DFT results

GGA-PBEsol gives the (112̄0) facet of Ba₂AgCu intermetallic in R3m (slab thickness = 4.6 Å) a density of states N(E) averaged over approximately EF ± 0.2 eV of 0.611 states/eV per atom.
mBEEF gives the (100) CsSbF₄ surface in C2 (slab thickness = 15.1 Å) a calculated lowest direct band-gap energy E_dir of 4.877 eV.
DD-RSH-CAM predicts that a W_V center in scheelite-type VScO₄ in I4₁/a (substitution level 1/8) (remark: doubtful) has a calculated largest gap near EF of 3.770 eV. Experiment gives undoped VScO4 (I41/amd) an optical gap of 3.49 eV (77 K, lowest band of the luminescence excitation spectrum).
MS0 gives a Sb_Te center in Sr₂TeI₂ in P3̄m1 (substitution level 1/7) a total spin magnetic moment of the cell of 1.003 Bohr magnetons and a maximum spin magnetic moment on a single atom of 0.257 Bohr magnetons.
HSE predicts that a (10-10) film of Mo2Zn (about 12 Å thick ({211} on the underlying cubic axes), with Nb for the outermost Mo) has a work function Φ of 3.52 eV.
HSE predicts that Ti2PtAl3 in P63/mmc has a magnetic moment of 0.50 μB/atom.
LDA predicts that the zirconium antimonide ZrSb in Cmcm has a density of states N(E) averaged over approximately EF ± 0.4 eV of 0.658 states/eV per atom.
HSE predicts that Cs3Tl2GaO6 in C2/m has a calculated energy band gap of 2.42 eV.
optB86b-vdW gives L10 FeNi in P4/mmm a density of states N(E) averaged over approximately EF ± 0.2 eV of 0.654 states/eV per atom, a Fermi velocity averaged over the Fermi surface of 4.469 10⁵ m/s, a spin polarization P close to the Fermi level of -31.91 % and a maximum spin magnetic moment on a single atom of 2.528 Bohr magnetons. When Fe0.5Ni0.5 (alloy, Fm-3m) is measured, the ordered moment is 2.6 μB (for Fe, neutron diffraction and magnetometry).
OFR2 predicts that a V_Ba⁰ center in barium palladium silver antimonide BaPdAgSb₂ in P4/nmm (30 atoms/cell) has a density of states N(E) averaged over approximately EF ± 0.4 eV of 0.430 states/eV per atom.
GGA-PBEsol predicts that a V_C⁰ center (next to 1 Hf, 3 Nb and 2 Ta) in hafnium tantalum niobium carbide HfTa₂Nb₂C₅ in C2/m (relative to the pure elements, supercell of 30 atoms) has a formation energy of 0.46 eV.
WC gives full-Heusler GaMnCo₂ a density of states N(E) averaged over approximately EF ± 0.4 eV of 0.722 states/eV per atom, a spin polarization P close to the Fermi level of 56.96 % and a maximum spin magnetic moment on a single atom of 2.641 Bohr magnetons. Experiment gives GaMnCo2 (Fm-3m) an ordered moment of 3 μB (L21, for Mn).